Computed values

At the SevenNet-0 (machine-learned potential) level, monoclinic La3P2S (space group C2/m) shows a cell volume per atom of 27.1 Å3/atom.
At the DFT-PBEsol level, orthorhombic Ta2NbSi (space group Ama2) ((010) biaxial strain, ε = -0.5%) shows a cell volume per atom of 16.2 Å3/atom.
According to DFT-PBEsol, cubic TiCo2In (space group Fm-3m) has a cell volume per atom of 13.4 Å3/atom.
At the DFT-PBEsol level, tetragonal CaTiIr (space group P4/nmm) shows a cell volume per atom of 21.5 Å3/atom.
At the DFT-PBEsol level, NaBiSe2 (space group R-3m) shows a cell volume per atom of 26.4 Å3/atom.
At the PET-MAD-S 1.6 (machine-learned potential) level, orthorhombic TlIn4IBr4 (space group Imm2) shows a cell volume per atom of 37.4 Å3/atom.
According to MACE-MPA-0+D3(BJ) (machine-learned potential), rhombohedral MgCdPt2O6 (space group R3) has a cell volume per atom of 11.4 Å3/atom.
At the HISS level, hexagonal Ti5Nb (space group P6/mmm) shows a cell volume per atom of 17.1 Å3/atom.
At the optB88-vdW+U level, tetragonal KSrHf2O6 (space group P4/mmm) shows a cell volume per atom of 14.2 Å3/atom.
At the PET-OMAD-S (machine-learned potential) level, Pt2P3N (space group P21) shows a cell volume per atom of 13.9 Å3/atom.
At the PET-OMAD-S (machine-learned potential) level, BaAg2SiSe4 (space group I-42m) shows a cell volume per atom of 25.3 Å3/atom.
According to r2SCANh, rhombohedral TlBiS2 (space group R-3m) has a cell volume per atom of 27.2 Å3/atom. When TlBiS2 (R-3m) is measured, the volume is 26.59 Å³/atom (295 K, diffraction).